Computed values

We ran optB88-vdW on Ir on the Pt site (next to 3 Pd and 9 Pt) in hexagonal CuPd2Pt6 (space group P-6m2) (16.7% Ir) and found that its average DOS within approximately ±0.4 eV of the Fermi level is 1.299 states/eV per atom.
When a neutral Te monovacancy in trigonal AuPd2Te6 (space group P-31m) (27-atom cell) is calculated with SOGGA11 (remark: doubtful: the cells may differ in a second way, such as a distortion that only some of them made, so their differences needn't come from the stated change), the average DOS within approximately ±0.4 eV of the Fermi level is 0.477 states/eV per atom.
We ran GGA-PBEsol on MgNi6P4 (space group P-6m2) and found that its average DOS within approximately ±0.4 eV of the Fermi level is 0.510 states/eV per atom.
When trigonal AlYSi (space group P31m) is calculated with GGA-PBEsol, the average DOS within approximately ±0.4 eV of the Fermi level is 0.401 states/eV per atom.
When cubic Ru2MnSb (space group Fm-3m) is calculated with DFT-LDA, the average DOS within approximately ±0.4 eV of the Fermi level is 0.595 states/eV per atom, the spin polarization around the Fermi energy is 85.86 %, the largest on-site spin moment is 3.264 μ_B, the spin-orbit-induced magnetic anisotropy energy (positive for an easy axis) is 0.000 meV/atom, the uniaxial magnetocrystalline anisotropy constant K_u (positive for easy axis) is 0.000 MJ/m³ and the orbital moment of the most magnetic element is 0.047 μ_B. As measured, it has an ordered moment of 4.4 μB (for Mn, neutron diffraction).
We ran r²SCAN on a neutral Ge-on-Rh antisite in SrRhIrGe2 (space group I-4m2) (25-atom cell) and found that its average DOS within approximately ±0.4 eV of the Fermi level is 0.356 states/eV per atom.
We ran r²SCAN on monoclinic Pt4Pd2Y2Si (space group C2/m) and found that its average DOS within approximately ±0.4 eV of the Fermi level is 0.296 states/eV per atom.
We ran r2SCAN+rVV10 on monoclinic Sn3TeSe3 (space group P21/m) and found that its average DOS within approximately ±0.4 eV of the Fermi level is 0.346 states/eV per atom.
We ran HSE on a neutral Hf-on-Pd antisite (site 4 of 4) in tetragonal SnPd9Hf2 (space group P4/mmm) (24-atom cell) and found that its average DOS within approximately ±0.4 eV of the Fermi level is 0.249 states/eV per atom.
We ran r2SCAN+SOC on a neutral Sb-on-In antisite (next to 1 As and 3 N) in rhombohedral In4NAs2Sb (space group R3m) (32-atom cell) and found that its average DOS within approximately ±0.4 eV of the Fermi level is 0.138 states/eV per atom.
When LaRu4Cu3O12 (space group Im-3) is calculated with LDA+U, the average DOS within approximately ±0.4 eV of the Fermi level is 0.802 states/eV per atom.
We ran r2SCAN+D3(BJ) on tetragonal BiSn2In2Sb (space group P-4m2) (remark: doubtful) and found that its average DOS within approximately ±0.4 eV of the Fermi level is 0.322 states/eV per atom.
When Bi on the Ge site in tetragonal La4GeAs2 (space group I-42d) (1 in 4) is calculated with r²SCAN, the average DOS within approximately ±0.4 eV of the Fermi level is 0.795 states/eV per atom.
When Sb on the Te site (site 1 of 4) in hexagonal VTe2 (space group P-6m2) (12.5% Sb) is calculated with DFT-LDA, the average DOS within approximately ±0.4 eV of the Fermi level is 0.767 states/eV per atom, the spin polarization around the Fermi energy is -11.24 %, the total spin moment per cell is 3.877 μ_B and the largest on-site spin moment is 1.223 μ_B.
We ran r2SCAN+SOC on a neutral Zr monovacancy in a sheet of TaZr2Se6 (36-atom cell) and found that its average DOS within approximately ±0.4 eV of the Fermi level is 0.102 states/eV per atom.
When Zn on the Cu site in tetragonal NiCu2AsS4 (space group I-42m) (1 in 8) is calculated with HSE, the average DOS within approximately ±0.4 eV of the Fermi level is 0.334 states/eV per atom.
We ran r2SCAN+D3(BJ)+SOC on In on the Zn site (6-fold site) in rhombohedral Zn7Nb6 (space group R-3m) (1 in 28) and found that its average DOS within approximately ±0.4 eV of the Fermi level is 0.583 states/eV per atom.
When a neutral Ti vacancy (next to 8 Ti and 4 Zn) in Ti4Zn (space group I4/mmm) (25-atom cell) is calculated with r²SCAN, the average DOS within approximately ±0.4 eV of the Fermi level is 1.095 states/eV per atom.
When W on the vanadium site in L12 Ir3V (1 in 8) is calculated with DFT-LDA, the average DOS within approximately ±0.4 eV of the Fermi level is 0.686 states/eV per atom.
When Hf on the Zr site in hexagonal WTiZr3Si3 (space group P-6c2) (1 in 12) is calculated with HSE, the average DOS within approximately ±0.4 eV of the Fermi level is 0.453 states/eV per atom.
We ran r²SCAN on Cl on the O site in cubic BiCu3O4 (space group Pm-3n) (1 in 16) and found that its average DOS within approximately ±0.4 eV of the Fermi level is 0.408 states/eV per atom.
We ran r²SCAN on a neutral Fe monovacancy (13-fold site) in trigonal Fe6SiGe2 (space group P31m) (27-atom cell) and found that its average DOS within approximately ±0.4 eV of the Fermi level is 0.508 states/eV per atom, its spin polarization around the Fermi energy is -57.11 %, its total spin moment per cell is 37.23 μ_B and its largest on-site spin moment is 2.754 μ_B.
We ran GGA-PBEsol on In on the Si site in trigonal Al3CuLa3Si2 (space group P31m) (1 in 6) and found that its average DOS within approximately ±0.4 eV of the Fermi level is 0.492 states/eV per atom.
When a neutral Ni-on-Ca antisite in orthorhombic In2Ni4LaCa (space group Pmm2) (32-atom cell) is calculated with HSE12, the average DOS within approximately ±0.4 eV of the Fermi level is 0.449 states/eV per atom.